Computed values

| Formula | Space group | Case | Method | Remark | Result | experiment |
|---|---|---|---|---|---|---|
| CoMnSe₂ | No. 8 | - | DFT-r2SCAN | - | density 5.45 g/cm³; energy above competing phases 64 meV/atom; cohesive energy 3.81 eV/atom; states at Fermi level 0.20 per eV per atom | - |
| Na₂AuSb | No. 63 | - | r2SCAN+rVV10 | - | volume 25.1 Å³/atom | volume 25.62 Å³/atom (diffraction) |
| La₂AlGe₂ | No. 63 | - | DFT-r2SCAN | the magnetic order is undecided | largest atomic moment 0.21 μB; magnetisation 0.06 T; size of the spin polarisation at Fermi level 7 %; lead of parallel spins over the best other order 2 meV per magnetic atom | - |
| CuZr3S6 | R-3 | compare: mixture | DFT (LDA) | - | volume in LDA 18.67 Å³ per atom; formation energy in LDA -1.461 eV per atom | - |
| Bi2CoFeO6 | P4mm | - | r2SCANh | - | calculated band gap 2.73 eV | - |
| brownmillerite Sr₂Co₂O₅ | No. 46 | - | DFT-r2SCAN | the magnetic order is undecided | largest atomic moment 2.67 μB; magnetisation 0.09 T; size of the spin polarisation at Fermi level 56 %; lead of parallel spins over the best other order -71 meV per magnetic atom | ordered moment 3.12 μB (for Co, give or take 0.13, the larger of two, on the octahedral site, at 10 K, by neutron diffraction, on a powder) |
| CaGa₂P₂ | No. 166 | - | DFT-HSE06 | - | calculated band gap 0.74 eV | - |
| NaLu₂HF₆ | No. 82 | - | DFT-HSE06 | - | net magnetic moment 0.00 μB/atom | - |
| RbAgHfTe₃ | No. 63 | - | r2SCAN+rVV10 | - | shear modulus 19 GPa; Young's modulus 48 GPa | - |
| Cu₃MoO₆ | No. 1 | - | DFT-HSE06 | - | calculated band gap 2.82 eV | - |
| PdHg | No. 198 | - | DFT-r2SCAN | - | density 14.07 g/cm³; energy above competing phases 74 meV/atom; cohesive energy 2.43 eV/atom; states at Fermi level 0.41 per eV per atom | PdHg (potarite, P4/mmm): density 15.09 g/cm³ (calculated from cell, X-ray) |
| NbVO3F3 | C2 | - | r2SCAN+rVV10 | the magnetic order is undecided | net magnetic moment 0.12 μB/atom | - |